Simulation summary

| Crystal | Symmetry | System | observed | Theory | Remark | net spin moment [μB per atom] |
|---|---|---|---|---|---|---|
| Ru₁₁Co | Pmm2, No. 25 | - | - | LAK | - | 0.1 |
| ReMn5Pt2 | P4/mmm | +3% biaxial strain in the (001) plane, other dimensions held | - | DFT (LDA) | - | 0.5 |
| NbVO₄ | I4₁md, No. 109 | under uniaxial strain of -4.5% in the [001] direction | - | DFT-r2SCAN | - | 0.3 |
| NaFeSn2O6 | C2/c | spins alternating (001) planes | - | DFT-PBE | - | 0.0 |
| CaMnPBr | Pmm2, No. 25 | fixed CaMnAsBr cell | - | DFT-PBEsol | - | 1.2 |
| Fe₂CoPtNi₄ | Pmm2, No. 25 | ε = +4.5% along [010], all other strain components zero | - | DFT-PBEsol | - | 1.3 |
| double perovskite La₂CrFeO₆ | R3̄, No. 148 | under uniaxial strain of -2% in the [0001] direction | - | DFT-PBE | not the ground state | 0.8 |
| Cr₃NiSb₄ | P3̄m1, No. 164 | - | - | DFT-PBEsol | - | 1.0 |
| AlB2-type HoB₂ | - | +2% (0001) biaxial strain | unstrained HoB2 (P6/mmm): saturation moment per atom = 3.003 μB (single crystal, 2 K, SQUID magnetization at 5 T along the easy axis) | DFT-PBE | - | 1.3 |
| rhodochrosite (MnCO₃) | R3̄c, No. 167 | +2% (101̄0) biaxial strain, out-of-plane dimension fixed | - | DFT-PBE | - | 0.0 |
| Be8VZn4 | I4/mmm | - | - | DFT-PBE | - | 0.0 |
| CoAl | Pnma, No. 62 | - | - | DFT (LDA) | - | 0.1 |
| WC-type VC | - | +2% (0001) biaxial strain | - | DFT-r2SCAN | - | 0.4 |
| Ag2CoF4 | Pbam | - | - | DFT-r2SCAN | - | 0.4 |
| BaVO₃ | P1, No. 1 | - | - | PBE+U | - | 0.2 |
| Cr₂VAs₂I₂ | C2/m, No. 12 | -1% (001) biaxial strain | - | DFT-PBEsol | - | 1.2 |
| IrRuCo₂ | P4/mmm, No. 123 | - | - | DFT-PBEsol | - | 0.5 |
| CrTi₂ZrN₄ | P2/m, No. 10 | - | - | DFT-PBE | - | 0.2 |
| Fe₃Co₅ | Pmm2, No. 25 | +1.6% (010) biaxial strain | - | DFT-r2SCAN | - | 2.0 |
| MoZrTiS6 | - | sheet | - | PW91 | - | 0.2 |
| Fe₂Pt₃Ni₃ | P4mm, No. 99 | under uniaxial strain of +1% in the [001] direction | - | DFT-PBEsol | doubtful | 0.6 |
| Co2AlNi | P-6m2 | - | - | RPBE | - | 0.9 |
| L10 FeNi | P4/mmm, No. 123 | - | Fe0.5Ni0.5 (alloy, Fm-3m): saturation moment per atom = 1.69 μB (experimental value quoted from Swartzendruber et al.) | DFT-r2SCAN | - | 1.7 |
| CoNi₂Cu | P4mm, No. 99 | -3% (001) biaxial strain | - | DFT-PBE | - | 0.6 |